- thorium diboride (ThB2) in P6/mmm: r2SCAN volume 14 Å³/atom
- CaZr3N4 in Pm-3m: r2SCAN volume 12 Å³/atom
- arsenopyrite-type rhodium diantimonide: rev-vdW-DF2 volume 22 Å³/atom; vs measured: volume 21.58 Å³/atom (diffraction)
- tungsten trioxide (WO3) in P41212: r2SCAN+U volume 17 Å³/atom; vs measured: WO3 (P21/c): volume 13.24 Å³/atom (diffraction)
- Ga3NiYGe in I4mm: r2SCAN volume 17 Å³/atom
- LaCuO3 in Pm-3m: HSE06 volume 11 Å³/atom; vs measured: LaCuO3 (P4/mmm): volume 11.59 Å³/atom (diffraction)
- Zr15HgPb16O48 in P1: HSE06 volume 15 Å³/atom
- Na2BiSbO6 in R3: r2SCAN volume 14 Å³/atom
- Cu3Mg in Pm-3m: r2SCAN volume 13 Å³/atom
- Zn7B36N36 in Cm: r2SCAN volume 12 Å³/atom
- AlAc2P3 in Pnma: r2SCAN volume 26 Å³/atom
- LaC4 in C2/m: r2SCAN+rVV10 volume 13 Å³/atom
- Ta6Au5C4 in P-3m1: r2SCAN volume 15 Å³/atom
- Hf12Zn8N9 in P3, non-spin-polarized: r2SCAN volume 14 Å³/atom
- Ta3CuGe2C in Fd-3m: r2SCAN volume 14 Å³/atom
- AgV5 in P4/nmm: r2SCAN volume 14 Å³/atom
- Li4Fe3Cr3V2O16 in P-1: r2SCAN+U volume 10 Å³/atom
- TiCs3F7 in P4/mbm: r2SCAN+rVV10 volume 20 Å³/atom; vs measured: volume 20.60 Å³/atom (diffraction)
- LiZn2BS4 in I-42m: r2SCAN volume 17 Å³/atom
- ZrMgLi2O4 in Imm2: r2SCAN volume 10 Å³/atom
- iron(III) tantalate (FeTaO4) in I41md: r2SCANh volume 11 Å³/atom
- PdNi2Te2 in P21/m: r2SCAN volume 19 Å³/atom
- Ti3Ag4S8 in P3m1: r2SCAN+rVV10 volume 20 Å³/atom
- Co4Fe2SiAs in P4/mmm: r2SCAN volume 11 Å³/atom